Computed values

[PBE+D3(BJ)] AlB3As4 (Imm2): mean atomic volume = 19 Å³ per atom
[r²SCAN+SOC] ordered Sc0.5Ga0.25Al0.25N (P4/mmm): polycrystalline shear modulus in the Voigt-Reuss-Hill approximation = 163.1 GPa, Young's modulus (Voigt–Reuss–Hill average) = 391.7 GPa, C11 = 466.8 GPa, C12 = 57.30 GPa, C13 = 135.4 GPa
[PBE] skutterudite-type NiSb3: electronic density of states near the Fermi level (within about 0.4 eV) = 0.510 states/eV per atom
[LDA] AlBNP (R3m): theoretical smallest valence-to-conduction band gap at the same k-point = 1.670 eV
[PBEsol+SOC] ordered CuS0.5Se0.5 (P3m1), uniaxial strain ε = -0.75% along [0001]: theoretical VBM–CBM gap = 0.0 eV
[HSE06@PBE] YInAl2N4 (P2/m): theoretical VBM–CBM gap = 2.6 eV
[HSE06@PBE] SnWO5 (I4mm), under an applied pressure of 20 GPa: theoretical VBM–CBM gap = 1.7 eV
[PBE] zincblende PbTe (F-43m): mean atomic volume = 49 Å³ per atom; vs experiment: PbTe (Fm-3m): volume = 33.73 Å³/atom (diffraction)
[PBEsol0] Sb6SSe4Te4, atomically thin sheet: theoretical smallest valence-to-conduction band gap at the same k-point = 1.804 eV
[PBE0@PBE] RbOH (Cmcm): theoretical VBM–CBM gap = 5.3 eV
[GW (G0W0@PBEsol)] hexagonal La2O3 (P-3m1): theoretical smallest valence-to-conduction band gap at the same k-point = 5.577 eV; vs experiment: La2O3 (C-form, Ia-3): optical gap = 5.6 eV (film, onset of strong absorption, UV absorption edge)
[rigid-ion Morse (force field)] BaSrTi2O6 (I4mm), -1.2% biaxial strain in the (001) plane (remark: doubtful): strain energy per atom = 2.659 meV/atom, mean biaxial stress (tension positive) = -2.907 GPa